orthorhombic VWB4 (Pmmm), -1% uniaxial strain along [100] / r²SCAN / V/N: 8.2 Å^3/atom
trigonal Y2Pt3PdZn2 (P3m1) / GGA-PBEsol / compression modulus: 134 GPa
tetragonal ScNbO4 (P-4m2), on the lattice of YNbO4 / GW (G0W0@HSE06) / theoretical Eg (direct): 3.522 eV [observed: unstrained ScNbO4 (monoclinic wolframite-type, P2/c): band gap = 4.8 eV (powder, UV-vis diffuse reflectance)]
monoclinic BiSbTe2Se2 (Cm) / GGA-PBEsol (remark: doubtful: the cell's symmetry or starting geometry may have kept it from a lower structure) / unit cell dimension a: 16.38 Å / b: 4.244 Å / c-axis lattice parameter: 5.908 Å / D_calc: 6.418 g/cm³ / average nearest-neighbour interatomic distance: 2.709 Å / minimum first-shell distance around Se: 2.610 Å
cubic Ag3VTe4 (P-43m) / TASK / theoretical Eg (direct): 0.856 eV
orthorhombic BeZnSeTe (Pmm2) / GGA-PBEsol / V/N: 22.2 Å^3/atom
RbCoO6Br (P312) / TM / net spin moment: 0.11 μ_B/atom
hexagonal Ti7P3 (P63mc) / HSEsol / theoretical band gap Eg: 0.00 eV
KAlSiO4 (I-4), -1.5% biaxial strain in the (001) plane, other dimensions held / HSE / theoretical band gap Eg: 6.58 eV
tetragonal Tl2ZnF4 (I4/mmm) / r²SCAN / theoretical band gap Eg: 3.97 eV
tetragonal Zr2Nb2FeCo (P4212) / r²SCAN / V/N: 16.7 Å^3/atom
kawazulite (Bi2Te2Se), +1.5% uniaxial strain along [1-100] / HSE06+D3 / theoretical Eg (direct): 0.563 eV / energy relative to the unstrained structure: 1.397 meV atom⁻¹ / axial stress under uniaxial loading (tensile positive): 0.917 GPa [observed: unstrained Bi2Te2Se (kawazulite, rhombohedral tetradymite-type, R-3m): band gap = 0.28 eV (295 K, infrared transmission)]
monoclinic C6H4BCl3N2Se (C2/m), at 1.5 GPa / rVV10 (remark: doubtful) / reciprocal of the direction-averaged inverse hole effective mass: 2.042 m₀
tetragonal Ni2MnGa (I4/mmm), at 15 GPa / TPSS / D(E) averaged from about 0.2 eV below to about 0.2 eV above EF: 0.377 states/eV per atom / average electron speed at the Fermi level: 5.007 10⁵ m/s / electron spin polarization in an energy window around EF: 18.50 % / largest local spin magnetic moment μ_spin: 3.132 Bohr magnetons [observed: Ni2MnGa (L2_1, Fm-3m) at ambient pressure: ordered moment = 3.86 μB (for Mn)]
rhombohedral CaZnCdSO6 (R3) / HSE / spectral reflectance at 589 nm: 9.137 % / refractive index at 589 nm: 1.867 / 589 nm extinction coefficient: 0.000 / refractive index at 193 nm: 2.244 / 193 nm extinction coefficient: 0.261
tetragonal RbZnBi (P4/nmm) / PET-MAD-S 1.6 (machine-learned potential) / minimum optical phonon frequency ω_min at the Γ point (imaginary modes negative): 39.93 cm-1
orthorhombic Sc2Ni2Ge3 (Cmcm) / r²SCAN / E_form: -0.72 eV/atom
trigonal Ni3CuAl2 (P3m1), +2.4% biaxial strain in the (11-20) plane / MACE-MPA-0 (machine-learned potential) / energy relative to the unstrained structure: 11.19 meV atom⁻¹ / average in-plane normal stress (+ tensile, − compressive): 5.978 GPa
MgCoZn4O6 (P3) / SevenNet-l3i5 (machine-learned potential) / elastic stiffness constant C44: 32.16 GPa / Poisson's ratio (Hill): 0.367 / polycrystalline longitudinal sound velocity: 5.777 km s⁻¹ / polycrystalline transverse sound velocity: 2.650 km s⁻¹ / Debye temperature derived from elastic moduli: 384.3 K
orthorhombic Sr2BiI (Imma) / HSE / theoretical band gap Eg: 0.88 eV
monoclinic Sn2H2Cl4 (P21/c), +2% biaxial strain in the (001) plane, other dimensions held / PBE0 / theoretical band gap Eg: 5.13 eV
FeCo10Ni (Pmm2), at 10 GPa / HSE / V/N: 10.9 Å^3/atom
rhombohedral CuHfF6 (R-3) / GGA-PBEsol / E_form: -2.95 eV/atom
L12 FePd3, at 7.5 GPa / HSE / theoretical band gap Eg: 0.00 eV [observed: FePd3 (Pm-3m) at ambient pressure: band gap = 0 eV (a metal, no gap)]